DFT results

Task: estimate the DFT-PBEsol result for ordered Sn<sub>0.5</sub>Si<sub>0.5</sub>O<sub>2</sub> (P2).
Answer: average electron effective mass 0.46 m_0

Task: estimate the revPBE result for AuBiTeSe (R3m).
Answer: N(E) within ~0.2 eV of E<sub>F</sub> 0.275 states/eV per atom and average electron speed at the Fermi level 6.372 10⁵ m/s

Q: What does WC give for Ru2WVO8 (Cmmm)?
A: The formation enthalpy is -1.85 eV atom⁻¹.

When unstrained SnO2 (P42/mnm) is measured, the volume is 11.92 Å³/atom (diffraction).
Q: What does DFT-PBEsol give for rutile SnO<sub>2</sub> (P4<sub>2</sub>/mnm) (+2% uniaxial strain along [001])?
A: The V/N is 12.3 Å3/atom.

Q: What does DFT-PBEsol give for ordered In<sub>0.5</sub>Ga<sub>0.5</sub>AlO<sub>3</sub> (R3) (at 2.5 GPa)?
A: The a-axis lattice constant is 4.991 Å, the c-axis length is 13.50 Å, the theoretical density is 5.724 g/cm^3, the average nearest-neighbor distance is 1.906 Å, the distance from oxygen to the closest atom in its first coordination shell is 1.861 Å and the maximum distance from O to its first-shell neighbors is 2.119 Å.

Task: estimate the DFT-PBEsol result for Sc<sub>3</sub>CoC<sub>4</sub> (scandium cobalt carbide) (Immm) (+3% biaxial strain in the (001) plane).
Answer: maximum distance from Co to its first-shell neighbors 2.055 Å and strain along the (001) plane normal -1.635 %

Task: estimate the DFT-PBE result for CaRuO<sub>2</sub>Se (P4/mmm) (at 15 GPa).
Answer: V/N 14.5 Å3/atom

Q: What does DFT-PBEsol give for YMo<sub>4</sub>N<sub>5</sub> (yttrium molybdenum nitride) (P4/mmm) (+3% uniaxial strain along [001], other dimensions held)?
A: The average nearest-neighbor distance is 1.952 Å, the distance from molybdenum to the closest atom in its first coordination shell is 1.903 Å and the maximum distance from Mo to its first-shell neighbors is 1.947 Å.

Q: What does PET-OMAD-S (machine-learned potential) give for hexagonal close-packed Ti (+1% uniaxial strain along [1-100])?
A: The total energy per atom referenced to zero strain is 0.737 meV/atom and the uniaxial tensile stress (negative in compression) is 0.993 GPa.

Task: estimate the DFT-PBEsol result for the Co-Cu compound CoCu<sub>2</sub> (I4/mmm) (+1% biaxial strain in the (110) plane).
Answer: N(E) within ~0.2 eV of E<sub>F</sub> 0.805 states/eV per atom, average electron speed at the Fermi level 3.600 10⁵ m/s, electron spin polarization in an energy window around E<sub>F</sub> -60.94 %, maximum local spin moment 1.603 μ_B, total energy per atom referenced to zero strain 0.670 meV/atom and mean biaxial stress (tension positive) 1.244 GPa

Task: estimate the revTPSS result for NbVP<sub>2</sub> (niobium vanadium phosphide) (Imm2) (-3% biaxial strain in the (001) plane).
Answer: N(E) within ~0.2 eV of E<sub>F</sub> 0.265 states/eV per atom and average electron speed at the Fermi level 2.840 10⁵ m/s

Task: estimate the RPBE result for the rubidium vanadium chromium oxide RbVCrO6 (Imma, orthorhombic).
Answer: V/N 13.7 Å3/atom

Task: estimate the WC result for Ni<sub>6</sub>GaSi (nickel gallium silicide) (P4/mmm).
Answer: calculated electronic band gap 0.00 eV

Task: estimate the LAK result for ordered Si<sub>0.5</sub>Ge<sub>0.25</sub>Sn<sub>0.25</sub> (P3m1) (remark: doubtful: the gap is so narrow that the bands may be crossed or inverted).
Answer: calculated electronic band gap 0.12 eV

Task: estimate the DFT-PBEsol result for BeZnS<sub>2</sub> (beryllium zinc sulfide) (P3m1).
Answer: theoretical density 3.446 g/cm^3, average nearest-neighbor distance 2.156 Å, a-axis lattice constant 3.596 Å, c-axis length 5.959 Å and ⟨d<sub>NN</sub>⟩ (S site, 4-fold coordination) 2.216 Å

Q: What does PET-OMat-S (machine-learned potential) give for L10 NiCu (P4/mmm) (-1.6% biaxial strain in the (001) plane)?
A: The lowest Γ-point phonon frequency excluding acoustic modes (imaginary reported as negative) is 192.5 cm-1.

Task: estimate the DFT-PBEsol result for MoVN<sub>2</sub> (molybdenum vanadium nitride) (P4/mmm) (at 15 GPa).
Answer: V/N 8.9 Å3/atom

Q: What does DFT (LDA) give for Sb2IrCoO6 (P4mm)?
A: The magnetization M is 0.21 μB/atom.

Q: What does DFT-r2SCAN give for GeSi2C2 (R3m) (at 1.5 GPa)?
A: The calculated electronic band gap is 0.00 eV.

Task: estimate the DFT-PBEsol result for Sr<sub>3</sub>HfTiO<sub>7</sub> (strontium hafnium titanium oxide) (I4mm) (-1.2% uniaxial strain along [100]).
Answer: V/N 13.6 Å3/atom

Task: estimate the BLYP+D3 result for ordered CaBr<sub>0.5</sub>I<sub>1.5</sub> (P3m1).
Answer: V/N 38.9 Å3/atom

Task: estimate the DFT-PBEsol result for ZrSi<sub>2</sub>O<sub>6</sub> (C222).
Answer: theoretical density 2.632 g/cm^3, average nearest-neighbor distance 1.655 Å, a-axis lattice constant 5.175 Å, b lattice parameter 9.896 Å, c-axis length 5.997 Å and ⟨d<sub>NN</sub>⟩ (Zr site, 4-fold coordination) 1.945 Å

Q: What does r2SCAN+rVV10 give for GeHf<sub>3</sub>O<sub>8</sub> (C2) (+3.38% shear strain between [001] and [010]) (remark: doubtful)?
A: The directional harmonic mean hole mass ⟨1/m<sub>h</sub>*⟩⁻¹ is 2.062 m_0.

As measured, VC (Fm-3m) has a Poisson's ratio of 0.22 (298 K).
Q: What does DFT-PBE give for B1 VC?
A: The c<sub>44</sub> is 185.8 GPa, the Poisson's ratio (Voigt–Reuss–Hill average) is 0.219, the isotropic aggregate V<sub>P</sub> is 10.06 km s⁻¹, the v<sub>t</sub> (polycrystal) is 6.038 km s⁻¹ and the θ<sub>D</sub> from the mean sound velocity is 954.6 K.

Q: What does PBE+U give for SrMnGaF7 (C2)?
A: The formation enthalpy is -3.32 eV atom⁻¹.

Q: What does DFT-PBEsol give for the Ti-Ta-Al compound TiTaAl<sub>2</sub> (P4/mmm)?
A: The N(E) within ~0.2 eV of E<sub>F</sub> is 0.630 states/eV per atom and the average electron speed at the Fermi level is 4.698 10⁵ m/s.

Q: What does mBJ give for CdAlGaS<sub>4</sub> (cadmium aluminum gallium sulfide) (I-4) (-2% biaxial strain in the (110) plane)?
A: The directional harmonic mean hole mass ⟨1/m<sub>h</sub>*⟩⁻¹ is 0.704 m_0.

Task: estimate the HSE06@PBE result for InGa<sub>2</sub>N<sub>3</sub> (indium gallium nitride) (I-4m2).
Answer: calculated electronic band gap 1.79 eV

Task: estimate the GLLB-SC result for Ca<sub>2</sub>OS (P-4m2).
Answer: average electron effective mass 0.53 m_0

When GaN (P63mc) is measured, the band gap is 3.39 eV (300 K).
Task: estimate the DFT-PBE result for rock-salt GaN (Fm-3m).
Answer: calculated electronic band gap 0.25 eV

Task: estimate the PET-OMat-S (machine-learned potential) result for an isolated sheet of VTe<sub>2</sub> (vanadium telluride) (+0.75% uniaxial strain in its plane, at right angles to a shortest lattice vector).
Answer: total energy per atom referenced to zero strain 0.275 meV/atom and 2D uniaxial stress σ (positive in tension) 0.323 N/m

Task: estimate the RPBE result for Na<sub>2</sub>PO<sub>8</sub>Cl (P3) (+3% uniaxial strain along [0001]) (remark: doubtful: it relaxed to a cell whose proportions differ from the given one's by over 8%).
Answer: total energy per atom referenced to zero strain 1.241 meV/atom and uniaxial tensile stress (negative in compression) 0.621 GPa